DFT results

formula	space group	experimental value	theory	volume [Å³ per atom]
FeH2C8O8F12	#2	-	r2SCAN+U+rVV10	11.8
MnCr2Se2S2	F-43m	-	r2SCAN meta-GGA	20.0
Ti6MoCo	#139	-	r2SCAN meta-GGA	16.0
RuRh2Pd2	#164	-	r2SCAN meta-GGA	14.2
CaLa2Zn4Si4	Immm	-	r2SCAN meta-GGA	20.2
NiZn3	#221	-	r2SCAN meta-GGA	12.6
ZrBrCl2	Amm2	-	r2SCAN+rVV10	28.1
Cu2AgIn	#225	-	r2SCAN meta-GGA	15.3
Ce2PaO4Se	P4/mmm	-	r2SCAN+U	17.5
Cs2KYAs2	#72	-	r2SCAN+rVV10	38.2
Sc2GeP	#63	-	r2SCAN meta-GGA	19.1
C6H11BrN2O	#2	volume 9.96 Å³/atom (133 K, diffraction)	r2SCAN+rVV10	9.5
FeRhAl2	P4/mmm	-	r2SCAN meta-GGA	12.9
La2Ni4Al5	#69	-	r2SCAN meta-GGA	17.5
Y2RuPd	#225	-	r2SCAN meta-GGA	20.4
LiYO2	#62	LiYO2 (P21/c): volume 12.87 Å³/atom (diffraction)	r2SCAN meta-GGA	12.4